* Sn3SrBa2O9 (space group P-3m1, no. 164): rigid-ion Morse (force field) elastic stiffness coefficient c44 89.81 GPa, isotropic Poisson ratio (VRH) 0.252, polycrystalline longitudinal sound velocity 6.336 km s⁻¹, shear sound speed (polycrystalline) 3.651 km s⁻¹, θD^el 502.6 K
* Sn2Ge5C (space group P3m1, no. 156): PET-OMat-S (machine-learned potential) elastic stiffness coefficient c44 29.65 GPa
* L12 Pt3Sc (space group Pm-3m, no. 221): DFT (PBEsol) elastic stiffness coefficient c44 134.8 GPa, isotropic Poisson ratio (VRH) 0.294, polycrystalline longitudinal sound velocity 4.701 km s⁻¹, shear sound speed (polycrystalline) 2.537 km s⁻¹, θD^el 338.7 K
* Hg2MgS2Se (space group P3m1, no. 156): SevenNet-l3i5 (machine-learned potential) elastic stiffness coefficient c44 12.95 GPa, isotropic Poisson ratio (VRH) 0.353, polycrystalline longitudinal sound velocity 3.347 km s⁻¹, shear sound speed (polycrystalline) 1.595 km s⁻¹, θD^el 178.1 K
* w-AlN: PET-OMat-S (machine-learned potential) elastic stiffness coefficient c44 110.5 GPa, isotropic Poisson ratio (VRH) 0.233, Vickers hardness HV from an empirical formula 18.59 GPa, polycrystalline longitudinal sound velocity 10.51 km s⁻¹, shear sound speed (polycrystalline) 6.202 km s⁻¹, θD^el 930.3 K; vs experiment: C44 120 GPa (wurtzite, 300 K), Poisson's ratio 0.234 (polycrystal, ultrasonic), Knoop hardness 1200 kgf/mm², or 11.77 GPa (ceramic, 100 g load), longitudinal speed of sound 10.4 km/s, transverse speed of sound 6.27 km/s (typical polycrystalline ceramic, density 3.23 g/cm3), Debye temperature 966 K (single crystal, from elastic constants, average of measured single-crystal elastic constants)
* MgNi2Ga (space group Fm-3m): DFT-LDA elastic stiffness coefficient c44 107.3 GPa, isotropic Poisson ratio (VRH) 0.349
* alpha-NaFeO2-type HfSrN2: PET-OMat-S (machine-learned potential) elastic stiffness coefficient c44 97.09 GPa, isotropic Poisson ratio (VRH) 0.207, polycrystalline longitudinal sound velocity 5.936 km s⁻¹, shear sound speed (polycrystalline) 3.609 km s⁻¹, θD^el 487.5 K
* Ag3BiS3 (space group R3c): PET-OMat-S (machine-learned potential) elastic stiffness coefficient c44 7.54 GPa, isotropic Poisson ratio (VRH) 0.349, polycrystalline longitudinal sound velocity 2.265 km s⁻¹, shear sound speed (polycrystalline) 1.089 km s⁻¹, θD^el 127.0 K